Computed values

Task: estimate the LDA result for LiNbO3-type zinc metagermanate (-1% uniaxial strain along [11-20]).
Answer: calculated energy band gap 1.88 eV

Q: What does LDA give for NaBaAgSnTe3S in P1 (remark: doubtful: it includes the strain energy of another functional's geometry)?
A: The formation energy from the elements is -0.73 eV atom⁻¹.

Task: estimate the HSE06 result for ordered In$_{0.4}$Ga$_{0.6}$P$_{0.6}$As$_{0.4}$ in R3m, #160 (+1% biaxial strain in the (11-20) plane).
Answer: calculated energy band gap 0.78 eV

Task: estimate the HSE06 result for HfSn3O8 in P2 (remark: doubtful: it includes the strain energy of another functional's geometry).
Answer: mixing enthalpy with respect to Pbcn SnO$_2$ and Pbcn HfO$_2$ 10.07 meV atom⁻¹

Q: What does PET-OMAD-S (machine-learned potential) give for SrSeO4 in I41/amd?
A: The mean atomic volume is 15.4 Å³/atom.
As measured, SrSeO4 (P21/c) has a volume of 14.52 Å³/atom (diffraction).

Task: estimate the vdW-DF3-opt1 result for Zr$_3$Ti$_2$NbN$_6$ in P3m1, #156.
Answer: electronic density of states near the Fermi level (within about 0.4 eV) 0.396 states/eV per atom

Q: What does r2SCAN give for AlBAsSb in R3m, #160 (at 8 GPa)?
A: The mean atomic volume is 17.6 Å³/atom.

Q: What does PET-OMat-S (machine-learned potential) give for ZrHfGe2O8 in Immm (at 5 GPa)?
A: The mean atomic volume is 11.1 Å³/atom.

Task: estimate the r2SCAN result for BaGe$_2$F$_6$ in Immm, #71 (remark: without LO-TO splitting).
Answer: highest-frequency Γ mode without LO–TO splitting 433 cm^-1

Task: estimate the LDA result for Mo$_3$Cu in Immm, #71 (on the lattice of Mo3Ag).
Answer: electronic density of states near the Fermi level (within about 0.2 eV) 0.818 states/eV per atom and ⟨v$_F$⟩ 3.933 10⁵ m/s

Task: estimate the rVV10 result for In$_2$CdF$_4$ in I4/mmm, #139.
Answer: calculated direct gap E$_g$,dir 1.511 eV

Q: What does PBEsol give for LaYTl2S4 in P2/m (+2.4% biaxial strain in the (001) plane)?
A: The lowest zone-center optical phonon frequency (negative if imaginary) is 34.02 cm^-1, the mean high-frequency relative permittivity is 7.323 and the zero-frequency electronic refractive index (directional average) is 2.706.

Task: estimate the PET-OMAD-S (machine-learned potential) result for Na$_2$LiWO$_3$F$_3$ in R3, #146.
Answer: bulk modulus K 49 GPa

Q: What does WC give for CaMg$_2$Al$_2$Se$_6$ in P1, #1?
A: The formation energy from the elements is -1.11 eV atom⁻¹.

Task: estimate the r2SCAN result for In$_5$Ga$_2$N$_7$ in I$\bar{4}$m2, #119.
Answer: calculated direct gap E$_g$,dir 0.243 eV

Task: estimate the PBEsol result for HfZr$_2$Zn$_3$ in P4/mmm, #123.
Answer: formation energy from the elements -0.27 eV atom⁻¹

Q: What does r2SCAN give for CaAuAs in Amm2, #38?
A: The mean atomic volume is 22.7 Å³/atom.

Task: estimate the PET-MAD-S 1.6 (machine-learned potential) result for HfTi$_5$C$_3$N$_3$ in P4mm, #99.
Answer: mean atomic volume 10.3 Å³/atom

Q: What does r2SCAN give for Sc$_2$InAl$_3$N$_6$ in P$\bar{3}$m1, #164 (remark: without LO-TO splitting)?
A: The highest-frequency Γ mode without LO–TO splitting is 759 cm^-1.

Q: What does DD-PBE0 give for LiMgSeCl in R3m, #160?
A: The calculated direct gap E$_g$,dir is 5.045 eV.

Task: estimate the PBEsol result for AgCuZn$_2$ in I4/mmm, #139.
Answer: electronic density of states near the Fermi level (within about 0.2 eV) 0.252 states/eV per atom, ⟨v$_F$⟩ 13.44 10⁵ m/s, shear modulus (VRH average) 30.75 GPa, Hill Young's modulus E$_H$ 85.20 GPa, C11 146.2 GPa and C12 104.0 GPa

Q: What does r2SCAN+D4 give for AgAlSiS4 in I-4 (-0.5% biaxial strain in the (001) plane)?
A: The static dielectric constant κ is 7.3.

Task: estimate the HSE06 result for CaYPt2 in P4/mmm.
Answer: C13 52.86 GPa, C33 126.6 GPa, C44 33.43 GPa, VRH Poisson's ratio 0.304, polycrystalline longitudinal sound velocity 3.565 km s⁻¹ and polycrystalline shear wave velocity 1.891 km s⁻¹

Task: estimate the HSE06 result for YTaAl4 in F-43m.
Answer: electronic density of states near the Fermi level (within about 0.2 eV) 0.175 states/eV per atom

Task: estimate the rVV10 result for ordered In$_{0.5}$Ga$_{1.5}$Te$_5$ in Cm, #8.
Answer: bulk modulus K 22 GPa

Q: What does PBEsol give for LaCu$_2$Zn$_2$ in I4/mmm, #139?
A: The lowest zone-center optical phonon frequency (negative if imaginary) is 89.00 cm^-1.

Task: estimate the LDA result for LiTiRuP in F-43m.
Answer: calculated energy band gap 0.80 eV

Task: estimate the r2SCAN result for RbBaBi in P6$_3$/mmc, #194.
Answer: formation energy from the elements -0.91 eV atom⁻¹

Q: What does optB86b-vdW give for FeC2N2SeS in Cm (remark: not the ground state)?
A: The total magnetic moment per atom is 0.57 μ_B/atom.

Task: estimate the PBEsol result for MgZn$_2$S$_3$ in Pmn2$_1$, #31.
Answer: lowest zone-center optical phonon frequency (negative if imaginary) 54.92 cm^-1, lattice thermal conductivity (κ$_{xx}$ + κ$_{yy}$ + κ$_{zz}$)/3 at 300 K 14.10 W/m-K and isotropic average of the lattice thermal conductivity tensor at 300 K in the absence of isotopic disorder 14.70 W/m-K

Q: What does PBEsol give for HgYOSe in C2, #5 (on the lattice of HgBiOSe) (remark: without LO-TO splitting)?
A: The highest-frequency Γ mode without LO–TO splitting is 503 cm^-1.

Q: What does r2SCAN give for titanium dioxide(B)?
A: The static dielectric constant κ is 29.8.
Experimentally, TiO2 (rutile, P42/mnm) has a static permittivity of 100 (static).